Ir2Ca2Ge2C (space group C2/m) by DFT (r2SCAN) → volume per atom 18 Å^3/atom
Ga2Pd3Ni (space group Ibam) by DFT (r2SCAN) → volume per atom 14 Å^3/atom
C9H15NO2 (space group P1) by r2SCAN+rVV10 → volume per atom 8 Å^3/atom
Sn2Ga2Sr (space group I4/mmm) by DFT (r2SCAN) → volume per atom 26 Å^3/atom
VK2Br6 (space group C2/m) by r2SCAN+U+rVV10 → volume per atom 29 Å^3/atom
Zn2Cu2Sr (space group I4/mmm) by DFT (r2SCAN) → volume per atom 19 Å^3/atom
Rb5Br2Cl3 (space group C2/m) by r2SCAN+rVV10 → volume per atom 38 Å^3/atom
Fr2NaCeBr6 (space group Fm-3m) by r2SCAN+U → volume per atom 39 Å^3/atom
poitevinite (CuSO4·H2O) by r2SCAN+U → volume per atom 10 Å^3/atom [measured: volume 9.69 Å³/atom (100 K, diffraction)]
Ta3HfSi2 (space group Fmm2) by DFT (r2SCAN) → volume per atom 17 Å^3/atom
AlZrHf2 (space group P4/mmm) by DFT (r2SCAN) → volume per atom 20 Å^3/atom
Au3Ge2Bi2 (space group C2/m) by r2SCAN+rVV10 → volume per atom 24 Å^3/atom
Hf5FeSn3 (space group P63/mcm) by DFT (r2SCAN) → volume per atom 20 Å^3/atom
Nb2GdK3O8 (space group P-3m1) by DFT (r2SCAN) → volume per atom 18 Å^3/atom
TiNa3Cl7 (space group Cm) by r2SCAN+rVV10 → volume per atom 24 Å^3/atom
NdPrH2I4 (space group P-6m2) by r2SCAN+rVV10 → volume per atom 29 Å^3/atom
Al2PtV (space group P4/mmm) by DFT (r2SCAN) → volume per atom 14 Å^3/atom
Cd2PtCa (space group Pnma) by DFT (r2SCAN) → volume per atom 22 Å^3/atom
SnAu2Ag9 (space group P4/mmm) by DFT (r2SCAN) → volume per atom 18 Å^3/atom
MgGaMoO4 (space group Imma) by r2SCAN+U → volume per atom 11 Å^3/atom
Pd3NiTi3As4 (space group Pm) by DFT (r2SCAN) → volume per atom 16 Å^3/atom
YRuAl5 (space group P4/mmm) by DFT (r2SCAN) → volume per atom 18 Å^3/atom
GaNi4Mn (space group C2/m) by DFT (r2SCAN) → volume per atom 11 Å^3/atom
SnAlV4 (space group Cmmm) by DFT (r2SCAN) → volume per atom 15 Å^3/atom